{"formula": "orthorhombic CsPbI2Br", "sg": "Pnma, No. 62", "xc": "SCAN", "enthalpy of formation [eV/atom]": -1.2}
{"formula": "wolframite-type manganese tungstate", "xc": "vdW-DF3-opt2, under hydrostatic pressure", "bulk elastic modulus [GPa]": 132, "expt.": "bulk modulus = 131 GPa (single crystal, high-pressure single-crystal diffraction of Macavei and Schulz)"}
{"formula": "trigonal cesium hexafluorohafnate (Cs2HfF6)", "sg": "P-3m1, No. 164", "xc": "LAK", "length of lattice vector a [Å]": 6.360, "unit-cell parameter c [Å]": 4.921, "expt.": "a = 6.39, c = 5 Å (diffraction)"}
{"formula": "orthorhombic lanthanum sulfide (La2S3)", "sg": "Pnma, No. 62", "xc": "optB88-vdW", "length of lattice vector a [Å]": 7.605, "unit cell dimension b [Å]": 4.158, "unit-cell parameter c [Å]": 15.871, "expt.": "a = 7.66, b = 4.22, c = 15.95 Å (diffraction, on the paper's own axes)"}
{"formula": "rutile manganese(II) fluoride", "sg": "P4_2/mnm, No. 136", "xc": "r²SCAN+D4, with HSE06's ε∞", "static dielectric constant κ": 8}
{"formula": "cubic strontium fluoride", "sg": "Fm-3m, No. 225", "case": "r2SCAN-optimized structure", "xc": "PBE0", "calculated E_g (direct) [eV]": 9.89}
{"formula": "α-calcium silicon nitride", "xc": "BLYP", "calculated band gap [eV]": 3.4, "expt.": "optical gap = 4.16 eV (orthorhombic, powder, diffuse reflection spectrum)"}
{"formula": "ZnTe", "sg": "F-43m", "xc": "r²SCAN+D4", "length of lattice vector a [Å]": 6.089, "expt.": "a = 6.09 Å (zincblende, 300 K)"}
{"formula": "Yb2CdS4 thiospinel", "xc": "vdW-DF-cx", "remark": "in its own antiferromagnetic order", "magnetic moment per atom [μ_B/atom]": 0.0}
{"formula": "tetragonal vanadyl molybdate (VMoO5)", "sg": "P4/n, No. 85", "xc": "DFT-r2SCAN", "enthalpy of formation [eV/atom]": -2.3}
{"formula": "C14 HfAl2", "sg": "P6_3/mmc, No. 194", "xc": "vdW-DF2", "mean atomic volume [Å³/atom]": 18}
{"formula": "YAH (yttrium orthoaluminate)", "case": "r2SCAN-optimized structure", "xc": "LC-ωPBE", "calculated E_g (direct) [eV]": 11.21}
{"formula": "cubic Laves phase GdFe2", "xc": "r²SCAN+D3", "enthalpy of formation [eV/atom]": 0.0, "expt.": "formation enthalpy = -35 kJ/mol (at 298 K, by solution calorimetry)"}
{"formula": "KEuSiS4", "sg": "P21", "xc": "revPBE", "site-resolved spin magnetic moment of Eu [μ_B]": 6.40}
{"formula": "Mg3Sb2", "sg": "P-3m1", "xc": "DFT-PBE", "enthalpy of formation [eV/atom]": -0.4, "expt.": "formation enthalpy = -300 kJ/mol (hexagonal, 298 K)"}
{"formula": "rock-salt iron(II) oxide", "case": "DFT+U geometry obtained with the r2SCAN functional", "xc": "r²SCANh", "calculated band gap [eV]": 1.7}
{"formula": "hexagonal YNiAl", "sg": "P-62m, No. 189", "xc": "vdW-DF3-opt2", "length of lattice vector a [Å]": 6.909, "unit-cell parameter c [Å]": 3.894, "expt.": "a = 7.04, c = 3.84 Å (ZrNiAl type)"}
{"formula": "PbFCl-type bismuth oxybromide", "xc": "HSEsol", "highest phonon frequency as q → 0 including the nonanalytic term [cm-1]": 547}
{"formula": "cubic antimony trioxide (Sb2O3)", "sg": "Fd-3m, No. 227", "xc": "optB86b-vdW", "length of lattice vector a [Å]": 11.137, "expt.": "a = 11.152 Å (senarmontite, cubic, 299 K)"}
{"formula": "1T-vanadium diselenide", "xc": "r²SCAN-L", "mean atomic volume [Å³/atom]": 22}
{"formula": "Rb3Nb2AsSe11", "sg": "Cc", "xc": "r²SCANh", "length of lattice vector a [Å]": 15.243, "unit cell dimension b [Å]": 13.564, "unit-cell parameter c [Å]": 10.158, "unit-cell angle β [°]": 99.26}
{"formula": "ErPt2 Laves phase", "xc": "DFT-PBE", "enthalpy of formation [eV/atom]": -1.1, "expt.": "formation enthalpy = -323.3 kJ/mol (powder, direct synthesis calorimetry)"}
{"formula": "sphene (calcium titanium silicate)", "sg": "C2/c, No. 15", "xc": "vdW-DF2", "enthalpy of formation [eV/atom]": -3.3, "expt.": "CaTiSiO5 (sphene): formation enthalpy = -621.95 kcal/mol (298 K)"}
{"formula": "chalcopyrite AgGaSe2", "sg": "I-42d", "xc": "DFT (LDA)", "elastic constant C33 [GPa]": 79.1, "elastic constant C44 [GPa]": 25.9, "elastic constant C66 [GPa]": 31.9, "expt.": "C33 = 70.7 GPa (inelastic neutron scattering), C44 = 21.2 GPa (inelastic neutron scattering), C66 = 24.7 GPa (inelastic neutron scattering)"}